{"compound": "Ag₃As₂O₈Sc", "space_group": "No. 12", "system": "at 4 GPa", "method": "SevenNet-0 (machine-learned potential)", "remark": "without LO-TO splitting", "ω_max(Γ) [cm⁻¹]": 824}
{"compound": "Al₃RhRu₃Ta", "space_group": "No. 38", "method": "MACE-MPA-0 (machine-learned potential)", "remark": "without LO-TO splitting", "ω_max(Γ) [cm⁻¹]": 311}
{"compound": "zincblende mercury telluride", "system": "-3% biaxial strain in the (001) plane", "experimental value": "HgTe (zinc blende, F-43m): highest zone-centre phonon = 116 cm⁻¹ (film, 1.5 K, resonant Raman scattering)", "method": "MACE-MPA-0 (machine-learned potential)", "remark": "without LO-TO splitting", "ω_max(Γ) [cm⁻¹]": 104}
{"compound": "MoNbSi", "space_group": "No. 189", "method": "GGA-PBEsol", "remark": "without LO-TO splitting", "ω_max(Γ) [cm⁻¹]": 466}
{"compound": "FeTa₂", "space_group": "No. 164", "system": "at 2.5 GPa", "method": "HSE", "remark": "without LO-TO splitting", "ω_max(Γ) [cm⁻¹]": 253}
{"compound": "Ga5As4Sb", "space_group": "Imm2", "method": "PET-OMat-S (machine-learned potential)", "remark": "without LO-TO splitting", "ω_max(Γ) [cm⁻¹]": 249}
{"compound": "CsCl-type InRh", "system": "+0.8% biaxial strain in the (110) plane", "method": "LDA", "remark": "without LO-TO splitting", "ω_max(Γ) [cm⁻¹]": 189}
{"compound": "beta-molybdenum digermanide", "space_group": "No. 139", "system": "+0.8% uniaxial strain along [001]", "method": "SevenNet-0 (machine-learned potential)", "remark": "without LO-TO splitting", "ω_max(Γ) [cm⁻¹]": 210}
{"compound": "CHfNTi", "space_group": "No. 187", "method": "PET-MAD-S 1.6 (machine-learned potential)", "remark": "without LO-TO splitting", "ω_max(Γ) [cm⁻¹]": 711}
{"compound": "YSc5AlN7", "space_group": "R3m", "system": "-2% uniaxial strain along [1-100]", "method": "MACE-MPA-0 (machine-learned potential)", "remark": "without LO-TO splitting", "ω_max(Γ) [cm⁻¹]": 660}
{"compound": "AlBiSe", "space_group": "No. 11", "system": "+2.4% uniaxial strain along [010], other dimensions held", "method": "r2SCAN+D3(BJ)", "remark": "without LO-TO splitting", "ω_max(Γ) [cm⁻¹]": 386}
{"compound": "β-selenium dioxide", "system": "-0.8% biaxial strain in the (001) plane", "method": "PET-OMat-S+D3(BJ) (machine-learned potential)", "remark": "without LO-TO splitting", "ω_max(Γ) [cm⁻¹]": 884}